{"formula": "YNi2B2", "sg": "I4/mmm, #139", "xc": "r²SCAN", "max. atomic moment [μ_B]": 0.27, "magnetization [T]": 0.14, "unsigned degree of spin polarisation at EF [%]": 14, "energetic preference for ferromagnetism over the lowest-lying alternative ordering [meV per magnetic atom]": 1}
{"formula": "CaMnBi2", "sg": "P4/nmm, #129", "xc": "r²SCAN", "max. atomic moment [μ_B]": 4.26, "magnetization [T]": 0.00, "unsigned degree of spin polarisation at EF [%]": 0.0, "energetic preference for ferromagnetism over the lowest-lying alternative ordering [meV per magnetic atom]": -260.2, "observed": "ordered moment 3.68 μB (single crystal, for Mn, 50 K, single-crystal neutron diffraction)"}
{"formula": "Li3Fe3TiO8", "sg": "R-3m", "xc": "r²SCAN+U", "max. atomic moment [μ_B]": 4.01, "magnetization [T]": 0.00, "energetic preference for ferromagnetism over the lowest-lying alternative ordering [meV per magnetic atom]": -2}
{"formula": "Cr3GeO6", "sg": "P312, #149", "xc": "r²SCAN+U", "max. atomic moment [μ_B]": 2.45, "magnetization [T]": 0.00, "energetic preference for ferromagnetism over the lowest-lying alternative ordering [meV per magnetic atom]": -124}
{"formula": "NaFe5O8", "sg": "R3m", "xc": "r²SCAN", "max. atomic moment [μ_B]": 3.83, "magnetization [T]": 0.77, "energetic preference for ferromagnetism over the lowest-lying alternative ordering [meV per magnetic atom]": -273}
{"formula": "Rb4LiFe2O8", "sg": "Pmn21", "xc": "r²SCAN+U", "remark": "the magnetic order is undecided", "max. atomic moment [μ_B]": 2.34, "magnetization [T]": 0.22, "energetic preference for ferromagnetism over the lowest-lying alternative ordering [meV per magnetic atom]": 0.0}
{"formula": "Cs2FeGaS4", "sg": "C2, #5", "xc": "r²SCAN+rVV10", "max. atomic moment [μ_B]": 3.60, "magnetization [T]": 0.00, "energetic preference for ferromagnetism over the lowest-lying alternative ordering [meV per magnetic atom]": -28}
{"formula": "Na2OsTaO6", "sg": "P2_1/c, #14", "xc": "r²SCAN", "max. atomic moment [μ_B]": 1.07, "magnetization [T]": 0.00, "energetic preference for ferromagnetism over the lowest-lying alternative ordering [meV per magnetic atom]": -268}
{"formula": "Na2MnAsCl", "sg": "P4/nmm, #129", "xc": "GGA-PBE", "max. atomic moment [μ_B]": 3.42, "magnetization [T]": 0.00, "energetic preference for ferromagnetism over the lowest-lying alternative ordering [meV per magnetic atom]": -411}
{"formula": "orthorhombic CrB", "xc": "r²SCAN", "max. atomic moment [μ_B]": 0.52, "unsigned degree of spin polarisation at EF [%]": 0.0}
{"formula": "TiMn4Cu2Sn", "sg": "Amm2", "xc": "r²SCAN+rVV10", "max. atomic moment [μ_B]": 3.64, "magnetization [T]": 1.26, "unsigned degree of spin polarisation at EF [%]": 25}
{"formula": "CoFeF6", "sg": "P21/c", "xc": "GGA-PBE", "max. atomic moment [μ_B]": 3.78, "magnetization [T]": 0.00, "energetic preference for ferromagnetism over the lowest-lying alternative ordering [meV per magnetic atom]": -204}
{"formula": "Li2MnSn", "sg": "Fm-3m, #225", "xc": "GGA-PBE", "max. atomic moment [μ_B]": 4.00, "magnetization [T]": 0.00, "unsigned degree of spin polarisation at EF [%]": 0.0, "energetic preference for ferromagnetism over the lowest-lying alternative ordering [meV per magnetic atom]": -4}
{"formula": "CaFe2F6", "sg": "Fddd, #70", "xc": "r²SCAN+U", "remark": "the magnetic order is undecided", "max. atomic moment [μ_B]": 3.44, "magnetization [T]": 0.00, "energetic preference for ferromagnetism over the lowest-lying alternative ordering [meV per magnetic atom]": 0.0}
{"formula": "GdZn3P3", "sg": "P63/mmc", "xc": "r²SCAN", "remark": "the magnetic order is undecided", "max. atomic moment [μ_B]": 6.98, "magnetization [T]": 0.00, "energetic preference for ferromagnetism over the lowest-lying alternative ordering [meV per magnetic atom]": -1}
{"formula": "Pr4CoIr3O14", "sg": "R-3m", "xc": "r²SCAN+U", "remark": "4f moments left out", "max. atomic moment [μ_B]": 2.48, "magnetization [T]": 0.08, "unsigned degree of spin polarisation at EF [%]": 100}
{"formula": "BaMn3O4", "sg": "I-42m", "xc": "r²SCAN+U", "max. atomic moment [μ_B]": 4.04, "magnetization [T]": 0.49, "energetic preference for ferromagnetism over the lowest-lying alternative ordering [meV per magnetic atom]": -97}
{"formula": "Cr2F5", "sg": "P-1, #2", "xc": "r²SCAN", "max. atomic moment [μ_B]": 2.81, "magnetization [T]": 0.00, "energetic preference for ferromagnetism over the lowest-lying alternative ordering [meV per magnetic atom]": -182, "observed": "Cr2F5 (C2/c): ordered moment 2.66 μB (for Cr, 2 K, neutron powder diffraction)"}
{"formula": "CrAsS4", "sg": "C2/m, #12", "xc": "GGA-PBE", "max. atomic moment [μ_B]": 2.43, "magnetization [T]": 0.00, "energetic preference for ferromagnetism over the lowest-lying alternative ordering [meV per magnetic atom]": -22}
{"formula": "Ta5Co3Sn4", "sg": "P-43m, #215", "xc": "r²SCAN", "max. atomic moment [μ_B]": 0.09, "magnetization [T]": 0.05, "unsigned degree of spin polarisation at EF [%]": 62, "energetic preference for ferromagnetism over the lowest-lying alternative ordering [meV per magnetic atom]": 2}
{"formula": "KCeTiO4", "sg": "P4/nmm", "xc": "r²SCAN+U", "remark": "the magnetic order is undecided", "max. atomic moment [μ_B]": 0.93, "magnetization [T]": 0.12, "energetic preference for ferromagnetism over the lowest-lying alternative ordering [meV per magnetic atom]": 0.0}
{"formula": "NaMnAsPO7", "sg": "P1", "xc": "PBE+U", "max. atomic moment [μ_B]": 3.43, "magnetization [T]": 0.00, "energetic preference for ferromagnetism over the lowest-lying alternative ordering [meV per magnetic atom]": -1}
{"formula": "UZr2TaC4", "sg": "R3m, #160", "xc": "r²SCAN", "max. atomic moment [μ_B]": 1.18, "magnetization [T]": 0.17, "unsigned degree of spin polarisation at EF [%]": 52, "energetic preference for ferromagnetism over the lowest-lying alternative ordering [meV per magnetic atom]": 6}
{"formula": "CrF2", "sg": "Pbca", "xc": "r²SCAN+U+rVV10", "max. atomic moment [μ_B]": 3.12, "magnetization [T]": 1.29, "energetic preference for ferromagnetism over the lowest-lying alternative ordering [meV per magnetic atom]": 3, "observed": "CrF2 (distorted rutile, P21/c): ordered moment 3.96 μB (for Cr)"}
{"formula": "Cs3Cu2(ClO4)Cl6", "sg": "Cm, #8", "xc": "r²SCAN", "remark": "the magnetic order is undecided", "max. atomic moment [μ_B]": 0.59, "magnetization [T]": 0.06, "energetic preference for ferromagnetism over the lowest-lying alternative ordering [meV per magnetic atom]": 0.0}
{"formula": "CoNbCl6", "sg": "C2, #5", "xc": "r²SCAN+U", "remark": "the magnetic order is undecided", "max. atomic moment [μ_B]": 2.65}
{"formula": "SrV3S6", "sg": "C2/m", "xc": "r²SCAN", "max. atomic moment [μ_B]": 1.55, "magnetization [T]": 0.27}
{"formula": "Na2MnPdF6", "sg": "P2_1/c, #14", "xc": "r²SCAN+U", "max. atomic moment [μ_B]": 4.14, "magnetization [T]": 0.27, "energetic preference for ferromagnetism over the lowest-lying alternative ordering [meV per magnetic atom]": 32}
{"formula": "pyrite-type NiS2", "sg": "Pa-3", "xc": "r²SCAN", "max. atomic moment [μ_B]": 1.31, "magnetization [T]": 0.00, "energetic preference for ferromagnetism over the lowest-lying alternative ordering [meV per magnetic atom]": -90, "observed": "ordered moment 1.17 μB (for Ni, 4.2 K, neutron powder diffraction)"}
{"formula": "VOCl2", "sg": "Imm2, #44", "xc": "r²SCAN+rVV10", "max. atomic moment [μ_B]": 0.68, "magnetization [T]": 0.00, "energetic preference for ferromagnetism over the lowest-lying alternative ordering [meV per magnetic atom]": -10}
{"formula": "zinc blende MnO", "xc": "r²SCAN+U", "max. atomic moment [μ_B]": 3.99, "magnetization [T]": 0.00, "energetic preference for ferromagnetism over the lowest-lying alternative ordering [meV per magnetic atom]": -177.5, "observed": "MnO (rock-salt, Fm-3m): ordered moment 4.7 μB (for Mn)"}
{"formula": "EuPdGa", "sg": "Pnma, #62", "xc": "r²SCAN", "max. atomic moment [μ_B]": 6.75, "magnetization [T]": 0.00, "unsigned degree of spin polarisation at EF [%]": 0.0, "energetic preference for ferromagnetism over the lowest-lying alternative ordering [meV per magnetic atom]": -2}